GAM run on CdSc2In (C2/m) finished: atomic volume = 23 Å^3/atom
r²SCAN+D3(BJ) run on Mg2ZnO3 (Immm) finished: ε∞ (isotropic average) = 3.491, zero-frequency electronic refractive index (directional average) = 1.868
LDA run on A-La2O3 (remark: without LO-TO splitting) finished: ω_max(Γ) = 448 cm⁻¹; vs lab value: highest zone-centre phonon = 408 cm⁻¹ (single crystal, Raman spectroscopy)
evGW@r²SCAN run on MgSiO3 (R32) finished: calculated Eg = 9.0 eV; vs lab value: MgSiO3 (enstatite, Pbca): band gap = 8.8 eV (300 K, normal-incidence specular reflectance)
PBEsol run on ScNbAl4 (F-43m) finished: lowest q = 0 optical phonon frequency ν_opt (minus sign if imaginary) = 133.4 cm⁻¹
LDA run on Ta4TiCN4 (P3m1) finished: mean density of states in a window of roughly ±0.2 eV centred on EF = 0.489 states/eV per atom, max. atomic spin moment ms = 0.000 μB
SevenNet-0 (machine-learned potential) run on Sc3TaO (Pm-3m) finished: highest Γ-point phonon frequency of the simulation cell = 472.1 cm⁻¹
TASK run on Ba2LaRuO6 (R-3), ε_[0001] = +2%, uniaxial (remark: not the ground state) finished: max. atomic spin moment ms = 2.178 μB; vs lab value: unstrained Ba2LaRuO6 (P-1): ordered moment = 1.96 μB (powder, for Ru, neutron diffraction)
vdW-DF2 run on Mg3Hf2ZrPd6 (Immm) finished: mean density of states in a window of roughly ±0.4 eV centred on EF = 0.677 states/eV per atom
PET-OMat-S (machine-learned potential) run on In4Ga2N5As (P3m1) finished: enthalpy of formation = 0.0 eV atom⁻¹
PBEsol run on fluorite CaF2, initial structure: fluorite (remark: without LO-TO splitting) finished: ω_max(Γ) = 319 cm⁻¹; vs lab value: highest zone-centre phonon = 323 cm⁻¹ (fluorite, single crystal, 300 K, Raman spectroscopy)
LDA run on YLiO2 (R-3m) finished: enthalpy of formation = -3.1 eV atom⁻¹
PBEsol run on Ag4Si (Im-3m) finished: lowest q = 0 optical phonon frequency ν_opt (minus sign if imaginary) = -50.47 cm⁻¹
HSE06 run on wurtzite InAs, ε_[0001] = +1.6%, uniaxial finished: atomic volume = 29 Å^3/atom; vs lab value: unstrained InAs (F-43m): volume = 27.79 Å³/atom (diffraction)
GW (G0W0 from PBE) run on HfSi5C6 (R3) finished: calculated Eg = 2.1 eV
r2SCAN run on CdAg2I4 (I-42m) finished: enthalpy of formation = -0.6 eV atom⁻¹
SevenNet-l3i5 (machine-learned potential) run on BaMgTe2 (Cmcm) finished: atomic volume = 38 Å^3/atom
r²SCAN0 run on Ga2B2P3Sb (R3m) finished: atomic volume = 17 Å^3/atom
rVV10 run on Ag2Ga2STe3 (P3m1) finished: atomic volume = 29 Å^3/atom
PET-MAD-S 1.6 (machine-learned potential) run on TaNb2RuN4 (P3m1) (remark: without LO-TO splitting) finished: ω_max(Γ) = 639 cm⁻¹
PBEsol run on BaY4Ca (P4/mmm) finished: B0 = 27 GPa
PBEsol run on BeMgCd2TeSe3 (Cm) finished: atomic volume = 26 Å^3/atom
HISS run on ScZn3 (Fm-3m) finished: atomic volume = 16 Å^3/atom
RPA@r²SCAN run on Na2MgSiSe4 (I-42m) finished: enthalpy of formation = -1.1 eV atom⁻¹